Crystal & Symmetry & System & Theory & Remark & Result & experimental value \\
\hline
tetragonal CaCu$_{4}$Zn$_{4}$ & I4/m & - & DFT-r2SCAN & - & cell length a 8.264 Å; c 4.281 Å; density ρ 6.312 g/cm3; average nearest-neighbor distance 2.483 Å; shortest interatomic distance d$_{min}$ 2.344 Å & - \\
InGaAlP3 & Cmc21 & - & r2SCAN+D3(BJ) & - & E$_{f}$ -0.52 eV atom⁻¹ & - \\
(11-20)-oriented hexagonal Mg$_{4}$Pd$_{2}$GaAl surface & P-6m2 & thickness t = 10.9 Å & r2SCAN+SOC & doubtful: it includes the strain energy of another functional's geometry & surface formation energy 1.20 J m⁻² & - \\
monoclinic ZnTiNb$_{2}$O$_{8}$ & P2 & neutral Ti antisite on the Nb site (TiNb) (4-fold site), 24-atom supercell & DFT-HSE06 & - & net magnetic moment of the simulation cell (spin only) 1 μB & - \\
Ni5ZnAl2 & Cmmm & neutral Zn vacancy, 32-atom cell, from the pure elements & DFT-PBEsol & - & defect formation energy 2.18 eV & - \\
monoclinic CaMg$_{2}$Cu$_{2}$ & C2/m & - & r2SCAN+D3(BJ) & - & electronic density of states near the Fermi level (within about 0.2 eV) 0.411 states/eV per atom & - \\
(010)-oriented monoclinic In$_{4}$AlP$_{2}$As$_{3}$ surface & Cm & thickness t = 8.4 Å & DFT-PBEsol & - & E$_{vac}$ − E$_{VBM}$ 5.16 eV & - \\
mitrofanovite Pt3Te4 & R-3m & Se substituting for Te (site 1 of 2), 1 in 16 & PET-OMat-S (machine-learned potential) & - & ΔE$_{sub}$ 0.12 eV & - \\
Ti2NbAl3 & P-3m1 & W substituting for Nb, 1 in 6 & DFT-r2SCAN & - & ΔE$_{sub}$ 0.33 eV & - \\
tetragonal SrPdMnGe$_{2}$ & I-4m2 & neutral Pd-site vacancy (VPd), 25-atom supercell & DFT-r2SCAN & - & electronic density of states near the Fermi level (within about 0.4 eV) 0.452 states/eV per atom; spin polarization ratio near the Fermi energy 15.62 %; net magnetic moment of the simulation cell (spin only) 18.09 μB; maximum local spin moment 3.920 μB & - \\
CsAuSe3 & C2/c & (110) surface, 11.0 Å film & DFT-HSE06 & - & calculated E$_{g}$ 2.33 eV & - \\
triclinic Ti$_{3}$Se$_{2}$S$_{3}$Te & P1 & - & HSE06+D3(BJ) & doubtful: it includes the strain energy of another functional's geometry & mixing energy relative to Ti$_{3}$S$_{5}$Te and Ti$_{3}$Se$_{5}$Te in the P31m structure 0.326 meV/atom & - \\
(11-20)-oriented trigonal Sn$_{3}$SeTe$_{2}$ surface & P-3m1 & thickness t = 6.5 Å & revTPSS & doubtful & workfunction 4.25 eV & - \\
(110)-oriented tetragonal Rh$_{3}$Cu$_{4}$ surface & I4/mmm & thickness t = 5.7 Å & DFT-r2SCAN & - & electronic density of states near the Fermi level (within about 0.2 eV) 1.371 states/eV per atom & - \\
Ag7Al3 & P-1 & - & DFT-r2SCAN & doubtful & electronic density of states near the Fermi level (within about 0.2 eV) 0.225 states/eV per atom & - \\
tetragonal LaCdGa$_{2}$Al$_{4}$ & P4/mmm & - & PET-OMAD-S (machine-learned potential) & - & E$_{f}$ -0.15 eV atom⁻¹ & - \\
rhombohedral Sc$_{2}$PBi & R-3m & Zr on the Sc site (ZrSc), 1 of 14 replaced & r2SCAN-L & doubtful: it includes the strain energy of another functional's geometry & ΔE$_{sub}$ 0.50 eV & - \\
orthorhombic CZTS (Cu$_{2}$ZnSnS$_{4}$) & Pmc2$_{1}$ & - & DFT (LDA) & doubtful: it includes the strain energy of another functional's geometry & E$_{f}$ -0.52 eV atom⁻¹ & Cu2ZnSnS4 (I-4): formation enthalpy = -468 kJ/mol (at 298 K, by reaction calorimetry from simple sulphides) \\
SrTiNiAs2 & I-4m2 & (100) surface, 5.9 Å film & DFT-HSE06 & - & electronic density of states near the Fermi level (within about 0.2 eV) 0.101 states/eV per atom; maximum local spin moment 0.855 μB & - \\
rhombohedral ScRu$_{2}$RhGa$_{4}$ & R-3m & Al on the Ga site (AlGa) (next to 6 Ga, 3 Rh, 4 Ru and 1 Sc), 1 of 16 replaced & DFT-r2SCAN & - & ΔE$_{sub}$ -0.69 eV & - \\
tetragonal MoFe$_{2}$Pt$_{3}$ & P4/mmm & - & EAM (force field) & without LO-TO splitting & maximum zone-center phonon frequency (no LO-TO splitting) 225 cm-1 & - \\
hexagonal Ta$_{4}$AlC$_{3}$ & P6$_{3}$/mmc & - & optB88-vdW & - & electronic density of states near the Fermi level (within about 0.4 eV) 0.313 states/eV per atom & - \\
cubic VRh$_{3}$ & Pm-3m & Sb on the Rh site (Sb$_\text{Rh}$), 1 of 24 replaced & optB88-vdW & - & electronic density of states near the Fermi level (within about 0.4 eV) 0.882 states/eV per atom & - \\
Ir2Ni8Zn & C2/m & Pt substituting for Ir, 1 in 6 & r2SCAN+rVV10 & - & electronic density of states near the Fermi level (within about 0.4 eV) 1.470 states/eV per atom & - \\